wurtzite GaN [P63mc] / LDA (remark: without LO-TO splitting) / highest phonon wavenumber at q = 0 (without LO–TO splitting) 720 cm-1; vs expt.: highest zone-centre phonon 692 cm⁻¹ (300 K, inelastic x-ray scattering)
Ba2SrPbO [P4/mmm], +2.4% biaxial strain in the (001) plane / PBEsol (remark: doubtful) / energy difference ΔE with respect to the unstrained lattice 7.152 meV per atom
KTlBr2 [P-3m1] / GW (G0W0 from PBE) / computed direct band gap 4.935 eV
tetragonal Li5AgO2S [P4/mmm, #123], uniaxial strain ∥ [100]: +1.5% / PBE / hole effective mass (harmonic mean over directions) 1.140 mₑ
orthorhombic ZnSiO3 [Ibam, #72], uniaxial strain ∥ [100]: +0.75% / HSE06@PBE / computed E_gap 5.4 eV
tetragonal La8O8STe3 [P4/mmm, #123], fixed Lu8O8STe3 cell / PBEsol / computed E_gap 1.3 eV
cubic Fe2GeS4 [Fd-3m, #227] / PBEsol / V/N 16 Å^3/atom
tetragonal NaO4I [I4_1/a, #88], uniaxial strain ∥ [110]: -2.4% / HSE06@PBE / computed E_gap 4.0 eV
HfZrGeSiO8 [P-1] / HSE06@PBE / computed direct band gap 3.322 eV
Sb2RuFeO6 [Pmm2] / PBEsol (remark: doubtful) / computed E_gap 0.0 eV
tetragonal Ru2PtNi [P4mm, #99] / r2SCAN / V/N 13 Å^3/atom
rhombohedral YScO3 [R-3c, #167] / SevenNet-l3i5 (machine-learned potential) / E_form -3.4 eV/atom